Calculated properties

1. Si (P2₁/m), under 8 GPa: PET-OMAD-S (machine-learned potential) atomic volume 19 A^3/atom [experiment: Si (Fd-3m) at ambient pressure: volume 20.02 Å³/atom (298 K, diffraction)]
2. NbCuO₃ (R3̄): GGA-PBEsol atomic volume 11 A^3/atom [experiment: NbCuO3 (C2/m): volume 13.54 Å³/atom (diffraction)]
3. 21R-SiC: PET-OMAD-S (machine-learned potential) atomic volume 10 A^3/atom [experiment: SiC (P3m1): volume 10.34 Å³/atom (diffraction)]
4. ordered ZnS₀.₂₅Se₀.₇₅ (P3m1), biaxial ε_∥ = -1.5%, (0001) plane: DFT-LDA atomic volume 21 A^3/atom
5. MoPd4 (I4/m): MEAM (force field) atomic volume 15 A^3/atom
6. ordered Mg₀.₈Hg₀.₂O (I4/m): DFT-LDA atomic volume 10 A^3/atom
7. ordered Sr₀.₅Ca₀.₅O₂ (C2/m): r2SCAN+D3(BJ) atomic volume 13 A^3/atom
8. Al₂NP (Pmm2): MACE-MPA-0 (machine-learned potential) atomic volume 15 A^3/atom
9. vacancy-ordered double perovskite SnCs₂Cl₆: r2SCAN meta-GGA atomic volume 32 A^3/atom [experiment: volume 30.78 Å³/atom (diffraction)]
10. Li2SnPbSe3 (Cm): optB88-vdW atomic volume 26 A^3/atom
11. Mo₃TiCN₃ (Pm3̄m): HSEsol atomic volume 10 A^3/atom
12. Ti₂CaSrO₆ (Imm2): mBEEF atomic volume 12 A^3/atom
13. hcp Mg (P6₃/mmc), ε_[112̄0] = -3.6%, uniaxial: EAM (force field) atomic volume 22 A^3/atom [experiment: unstrained Mg (P63/mmc): volume 23.24 Å³/atom (diffraction)]
14. BaHOI (P63mc), at 1.5 GPa: PET-OMat-S (machine-learned potential) atomic volume 26 A^3/atom
15. RbO₂Cl (Cmcm), biaxial ε_∥ = -1%, (001) plane: SevenNet-0 (machine-learned potential) (remark: doubtful: it relaxed to a cell whose proportions differ from the given one's by over 8%) atomic volume 22 A^3/atom
16. Al₃Au₅ (Cmmm): vdW-DF-cx atomic volume 16 A^3/atom